Calculated properties

compound	symmetry	case	experimental value	method	remark	top zone-centre optical mode [cm^-1]
AgAlO2	Pna21	+2.4% shear strain between [001] and [010]	unstrained AgAlO2 (3-layer polytype, R-3m): highest zone-centre phonon 711 cm⁻¹ (powder, Raman)	r2SCAN	without LO-TO splitting	873